Calculated properties

At the rVV10 level, SbF3 (Ama2) shows an a of 7.217 Å, a b of 7.353 Å and a unit-cell parameter c of 4.768 Å. Experimentally, SbF3 (Ama2) has a = 7.26, b = 7.46, c = 4.95 Å (diffraction, on the paper's own axes).

At the optB86b-vdW level, EuMnO3 (Pnma) shows an E_f of -2.64 eV atom⁻¹.

At the AM05 level, VCo3 (P63/mmc, #194) shows an a of 4.909 Å and a unit-cell parameter c of 11.964 Å. In the lab, VCo3 (P63/mmc) shows a = 5.032, c = 12.27 Å (diffraction).

At the BLYP level, half-Heusler LuPtBi (F-43m, #216) shows a cell volume per atom of 26.2 Å3/atom.